First-principles data

[r2SCAN meta-GGA] Ca2SiO4 [Pna21]: hydrogenic donor ionization energy ED = 88.97 meV, hydrogenic donor radius = 7.8 Å, static relative permittivity εr screening a point charge = 10.8
[r2SCAN meta-GGA] NaCaVO4 [Cmcm, No. 63]: ΔEf = -2.84 eV atom⁻¹
[r2SCANh] BiCu24As7SeS31 [Cm, No. 8]: mass density = 4.69 g/cc
[HSE06 hybrid DFT] Ti8Sn16O47S [Amm2]: atomic volume = 11.6 Å³/atom
[r2SCAN meta-GGA] CsC6 [P6/mmm, No. 191]: atomic volume = 13.6 Å³/atom
[DD-r2SCANH with spin-orbit coupling] LiBaAlTe3 [Cmcm, No. 63]: calculated electronic band gap = 1.99 eV
[r2SCAN meta-GGA] Hf2TiNb4C5 [P-3m1, No. 164], neutral v_C, C-rich: energy of formation = 1.70 eV
[r2SCAN+U] Lu3CuO6 [P-1, No. 2]: B0 = 167 GPa
[r2SCAN meta-GGA] Rb2LiVO4 [Cmc21, No. 36]: mass density = 3.61 g/cc, cohesive energy per atom = 4.83 eV atom⁻¹
[r2SCAN+U] Li7Fe11O20 [C2/m, No. 12] (remark: the magnetic order is undecided): highest magnetic moment on any atom = 4.00 μ_B, saturation magnetic polarisation Js = 0.47 T, energy of the lowest non-ferromagnetic order relative to the ferromagnetic state = -63 meV per magnetic atom
[r2SCAN meta-GGA] Sc16Hf15WN32 [R-3m]: atomic volume = 11.4 Å³/atom
[HSE06 hybrid DFT] LaTh2SbTe2 [P-3m1, No. 164]: calculated electronic band gap = 0.00 eV
[r2SCAN+D4] tantalum ditelluride [Pnma, No. 62]: B0 = 42 GPa
[r2SCAN meta-GGA] Fe2OsAlGe2 [I4mm, No. 107]: shear modulus G = 86 GPa, Young's modulus E = 215 GPa
[r2SCAN meta-GGA] Pa3N4Te [R-3m, No. 166]: magnetic moment per atom = 0.00 μB/atom
[r2SCAN meta-GGA] Pb16HgZr15O48 [R3, No. 146], (11-20) slab: specific surface energy = 1.13 J m-2
[r2SCAN meta-GGA] Cu7Zr16N16Se12 [R3m, No. 160]: B0 = 140 GPa
[r2SCAN meta-GGA] Th2N2Te [I4/mmm, No. 139]: r2SCAN high-frequency relative permittivity = 8.49
[GGA-PBEsol] BaCu2O4 [Pnma]: magnetic moment per atom = 0.00 μB/atom
[HSE06 hybrid DFT] Ag10Ru(PO4)4F [C2, No. 5]: calculated electronic band gap = 2.06 eV
[r2SCAN+rVV10] SnMoO4F2 [P-1]: magnetic moment per atom = 0.00 μB/atom
[r2SCAN+rVV10] LiSc6RhBr12 [R-3, No. 148]: ΔEf = -1.74 eV atom⁻¹
[GGA-PBEsol] hexagonal Ni2In [P63/mmc, No. 194]: magnetic moment per atom = 0.00 μB/atom
[r2SCAN meta-GGA] TaPd2 [C2/m, No. 12]: atomic volume = 15.6 Å³/atom [experiment: TaPd2 (Immm): volume 15.36 Å³/atom (diffraction)]